DFT results

* gamma-Si3N4 (Fd-3m), +1.6% biaxial strain in the (001) plane: HSE06@PBE computed band gap Eg 4.42 eV [experiment: unstrained Si3N4 (cubic spinel, Fd-3m): band gap = 4.8 eV (powder, soft X-ray absorption and emission spectroscopy)]
* Nb1 O6 Zr2 (P3̄m1), (0001) biaxial strain, ε = +3.6%: r²SCAN computed band gap Eg 0.00 eV
* CrFeCuIn (P4mm), at 2 GPa: GGA-PBE (remark: not the ground state) computed band gap Eg 0.00 eV
* Mg3Zn2Se5 (I4/mmm): GGA-PBEsol computed band gap Eg 0.00 eV
* S1 Se1 W1 (P3̄m1), (0001) biaxial strain, ε = +2.4%: LDA (VWN) computed band gap Eg 0.63 eV [experiment: S1 Se1 W1 (P3m1): optical gap = 1.84 eV (film, 1 layer, photoluminescence band centre)]
* Sr2HfPbO6 (Fm-3m), at 3 GPa: HSE06@PBE computed band gap Eg 4.48 eV
* O2 Sn1 (P4₂/nmc): RPBE computed band gap Eg 0.37 eV [experiment: O2 Sn1 (P42/mnm): band gap = 3.6 eV (bulk)]
* C36 NbCo₂, under 20 GPa: r²SCAN computed band gap Eg 0.00 eV [experiment: NbCo2 (MgCu2 type, Fd-3m) at ambient pressure: band gap = 0 eV (a metal, no gap)]
* Ga1 Te1, 2D sheet: PBE+D3(BJ) computed band gap Eg 1.54 eV
* Cs6OBr4 (R-3c), -1.6% biaxial strain in the (0001) plane: HSE06+D3(BJ) computed band gap Eg 2.95 eV
* CaCl2-type CaBr2 (Pnnm): LDA (VWN) computed band gap Eg 4.31 eV
* Hf1 O4 Zr1 (Pmmn): HSE06@PBE computed band gap Eg 6.24 eV
* Ga4 S1 Se1 Te2 (P3m1), (0001) biaxial strain, ε = -1.2%: LDA computed band gap Eg 0.23 eV
* CrNb3S6 (P6322): GGA-PBE computed band gap Eg 0.00 eV
* ferroelectric orthorhombic ZrO₂: LDA computed band gap Eg 3.81 eV [experiment: ZrO2 (phase not stated): band gap = 5.8 eV (indirect)]
* Hf1 S1 Se1 (P3m1), under 2 GPa: r²SCAN computed band gap Eg 0.68 eV
* Ge2 Sc2 Se1 Te4 (Cm): GGA-PBEsol computed band gap Eg 0.47 eV
* Hf1 Ni2 Si2 (I4/mmm): WC computed band gap Eg 0.00 eV
* O1 Zn1 (P6₃mc): HSE06+D3(BJ)-ATM computed band gap Eg 2.34 eV [experiment: O1 Zn1 (wurtzite, P63mc): band gap = 3.37 eV (bulk)]
* CsCl-type MnHg (Pm-3m): PW91 computed band gap Eg 0.00 eV [experiment: band gap = 0 eV (metallic, no gap)]
* Al1 N1, 2D sheet, +0.8% uniaxial strain along the shortest lattice vector: PBE0@PBE computed band gap Eg 4.79 eV
* Co1 Ru1 Si2 (P4/mmm), under 3 GPa: r²SCAN computed band gap Eg 0.00 eV
* Fe2 Ga4 Ge4 Mo1 W1 (I4̄2m): GGA-PBEsol computed band gap Eg 0.00 eV
* Al4 Bi1 Sb3 (P4̄m2): GGA-PBE computed band gap Eg 0.76 eV